Calculated properties

When Ca2ScTcO6 [P21/c] is calculated with DFT-r2SCAN, the volume is 11.9 Å³ per atom.

We ran r2SCAN+rVV10 on Al4SnSe7 [Pmn2_1] and found that its volume is 26.6 Å³ per atom.

We ran DFT-r2SCAN on Zr4AlAs [P4/mcc] and found that its volume is 20.3 Å³ per atom.

When CaVNiAs2 [I-4m2] is calculated with DFT-r2SCAN, the volume is 18.4 Å³ per atom.

When Cr3N2 [I4/mmm] is calculated with DFT-r2SCAN, the volume is 9.9 Å³ per atom.

We ran DFT-r2SCAN on Ta5Nb4 [Fmmm] and found that its volume is 18.0 Å³ per atom.

We ran DFT-r2SCAN on Ca2Mg3Au9 [C222] and found that its volume is 19.5 Å³ per atom.

When Ni2Co3Te3O16 [Cm] is calculated with r2SCAN+U, the volume is 11.4 Å³ per atom.

When Tl2GaNp3O12 [C2/m] is calculated with DFT-r2SCAN, the volume is 17.2 Å³ per atom.

When LaZnFe2O6 [Pm] is calculated with r2SCAN+U, the volume is 11.2 Å³ per atom.

We ran r2SCAN+U+rVV10 on C8H18N2O12Se2V2 [P-1] and found that its volume is 9.9 Å³ per atom. Experimentally, it has a volume of 10.36 Å³/atom (100 K, diffraction).

When Fe2V2O7 [C2/m] is calculated with r2SCAN+U, the volume is 12.3 Å³ per atom.

We ran DFT-r2SCAN on V3Mn5 [Cmmm] and found that its volume is 13.8 Å³ per atom.

We ran r2SCAN+rVV10 on Sb2Te [Cmcm] and found that its volume is 30.3 Å³ per atom.

When TaCoSi [Pnma] is calculated with DFT-r2SCAN, the volume is 13.0 Å³ per atom.

When LiNiAlF6 [P4_2nm] is calculated with r2SCAN+U, the volume is 10.1 Å³ per atom.

We ran r2SCAN+rVV10 on PbTe2 [I4/mcm] and found that its volume is 33.0 Å³ per atom.

We ran DFT-r2SCAN on LaFe2Ga2B [P4/mmm] and found that its volume is 15.8 Å³ per atom.

We ran r2SCAN+rVV10 on (BBrCl2)(BCl3) [Pm] and found that its volume is 25.8 Å³ per atom.

When Fe8Si [I4/mmm] is calculated with DFT-r2SCAN, the volume is 11.7 Å³ per atom.

We ran r2SCAN+U on SrLaFe2O6 [R32] and found that its volume is 11.8 Å³ per atom.

We ran DFT-r2SCAN on Nb8Ga [Fmmm] and found that its volume is 17.7 Å³ per atom.

We ran r2SCAN+rVV10 on Rb3AcSc2Te6 [C2/m] and found that its volume is 36.8 Å³ per atom.

We ran r2SCAN+rVV10 on C17H15N2O3P [P-1] and found that its volume is 9.5 Å³ per atom.

We ran r2SCAN+U on Ag2FeO4 [Fddd] and found that its volume is 13.2 Å³ per atom.

When BaCe(AsO4)2 [P-3] is calculated with DFT-r2SCAN, the volume is 16.9 Å³ per atom.

When VCr5Mn6 [Cmmm] is calculated with DFT-r2SCAN, the volume is 14.0 Å³ per atom.

When C6H8Br2HgN2 [P-1] is calculated with r2SCAN+rVV10, the volume is 12.3 Å³ per atom. Measurements on C6H8Br2HgN2 (P-1) find a volume of 12.79 Å³/atom (100 K, diffraction).

We ran DFT-r2SCAN on Sc2RuZn4 [P4/nmm] and found that its volume is 16.0 Å³ per atom.

We ran DFT-r2SCAN on Rb3YTa2O8 [P-3m1] and found that its volume is 18.8 Å³ per atom.

We ran DFT-r2SCAN on Ag5GaAl6 [C2/m] and found that its volume is 16.5 Å³ per atom.

When Ag2GaAl4 [R-3m] is calculated with DFT-r2SCAN, the volume is 16.4 Å³ per atom.